Calculated properties

Within G0W0 with spin-orbit coupling, triclinic AsTeSe2 (space group P1, #1) is found to have a computed E_gap of 1.47 eV.
Within r2SCAN+U, Ba(VO)2(AsO4)2 (space group Cc) is found to have a computed E_gap of 2.21 eV.
Within r2SCAN+rVV10, trigonal MgSb4Te4 (space group P-3m1, #164) is found to have a heat of formation of -0.28 eV atom⁻¹.
tetragonal CuRh2O4 was studied in HSE06, where its computed E_gap equals 1.48 eV.
tetragonal TiTcO4 (space group I4_1md, #109) was studied in r2SCAN, where its maximum altermagnetic spin splitting equals 0.63 eV, its average altermagnetic spin splitting equals 0.138 eV and its energy of the lowest non-altermagnetic order relative to the lowest altermagnetic order equals 4.0 meV per magnetic atom.
Within r2SCAN, orthorhombic Mn2Ga6P (space group Pmm2, #25) is found to have a density ρ of 6.11 g/cc, an energy above the convex hull of competing phases of 100 meV/atom, an E_coh per atom of 3.13 eV atom⁻¹ and a density of states at the Fermi energy of 0.29 per eV per atom.
Within HSE06, monoclinic Al2ZrO5 (space group C2/c, #15) is found to have a computed lowest direct bandgap of 5.02 eV and a computed band-gap energy (incl. SOC) of 4.68 eV.
Within r2SCAN+rVV10, monoclinic ScHf(CN3)(CN2) (space group P2_1/m, #11) is found to have a total magnetic moment per atom of 0.00 Bohr magnetons per atom.
Within PBEsol, the (10-14) face of hexagonal CoMoN2 (space group P6_3/mmc, #194) (NM calculation) is found to have a work function of 4.55 eV.
Within a test of r2SCAN+U's magnetic order (no splitting calculated), orthorhombic VAs2O5 (space group Cmc2_1, #36) is found to have an average altermagnetic spin splitting (HSE06) of 0.000 eV.
monoclinic Cs2MnI4 (space group P2_1/m, #11) was studied in r2SCAN+U+rVV10, where its volume per atom equals 46.4 A^3/atom.
Within r2SCAN+rVV10, monoclinic Cu5Se3 (space group P2_1/c, #14) is found to have a heat of formation of -0.13 eV atom⁻¹.
Within r2SCAN, Rh4PtZn4Ge (space group R-3m) is found to have a reaction energy for release of solid zinc of 1.03 eV per Zn atom and a first-step mass loss due to Zn release of 13.9 %.
orthorhombic LaCuSiTe4 (space group Cmm2, #35) was studied in r2SCAN+rVV10, where its computed lowest direct bandgap equals 0.58 eV.
Within r2SCAN, cubic KMn2H6 (space group Fm-3m, #225) is found to have a bulk modulus K of 52 GPa.
Pd7In5 (space group Immm) was studied in r2SCAN, where its density ρ equals 10.72 g/cc, its energy above the convex hull of competing phases equals 35 meV/atom, its E_coh per atom equals 3.94 eV atom⁻¹ and its density of states at the Fermi energy equals 0.38 per eV per atom.
Within r2SCAN+U+rVV10, FeSeCl7 (space group P1) is found to have a heat of formation of -0.69 eV atom⁻¹.
triclinic Cu2ZrGeO6 (space group P1, #1) was studied in r2SCAN, where its volume per atom equals 10.5 A^3/atom.
rhombohedral ScNbMn4 (space group R3m, #160) (double counting: fixed, bands: r2scan, kelvin: 600) was studied in r2SCAN+DMFT at 600 K with a fixed double counting, where its percentage of magnetic-ion-derived states at the poorer edge of the DMFT gap Eg, reported as 0 if Eg is zero or set by a wide band equals 0.00 %.
Within PBEsol, Sc27WIn6Al20 (space group Pm-3m) is found to have a total magnetic moment per atom of 0.00 Bohr magnetons per atom.
Within r2SCAN+rVV10, orthorhombic vanadium monoxide (space group Pmmn, #59) is found to have a volume per atom of 9.6 A^3/atom. Measurements on VO (Fm-3m) find a volume of 8.74 Å³/atom (diffraction).
Within r2SCAN, orthorhombic K2Na3B3 (space group Pmmm, #47) is found to have a volume per atom of 31.6 A^3/atom.
Mn3InAl5 (space group Cmcm) was studied in r2SCAN, where its maximum atomic magnetic moment μ_max equals 3.21 μB, its Js equals 0.00 T, its Fermi-level spin polarization magnitude equals 0.00 % and its energy change from FM to the most stable non-FM ordering equals -70 meV per magnetic atom.
Sr2Mn(CO3)F5 (space group P21/c) was studied in r2SCAN+U, where its volume per atom equals 13.4 A^3/atom.
cubic Y3Sc5Ni8 (space group Pm-3m, #221) was studied in r2SCAN, where its volume per atom equals 16.9 A^3/atom.
Within r2SCAN, Ba2MnAlN3 (space group Cmce) is found to have a heat of formation of -0.89 eV atom⁻¹.
Within r2SCAN+rVV10, monoclinic NiSi2S5 (space group C2/m, #12) is found to have a total magnetic moment per atom of 0.00 Bohr magnetons per atom.
Within r2SCAN+U, orthorhombic CoWBO6 (space group Pna2_1, #33) is found to have a volume per atom of 9.3 A^3/atom.
The (018) face of triclinic C13Sb2H2Br6 (space group P-1, #2) was studied in r2SCAN+rVV10, where its E_surf equals 0.15 J/m^2.
Within r2SCAN, monoclinic Mg3RuO5 (space group C2/m, #12) is found to have a density ρ of 4.48 g/cc, an energy above the convex hull of competing phases of 77 meV/atom and an E_coh per atom of 5.15 eV atom⁻¹.
Mn3Si2O10 (space group Pnnm) was studied in r2SCAN+U, where its total magnetic moment per atom equals 0.20 Bohr magnetons per atom.
Within HSE06, tetragonal zinc metasilicate (space group I-4m2, #119) is found to have a computed E_gap of 5.24 eV.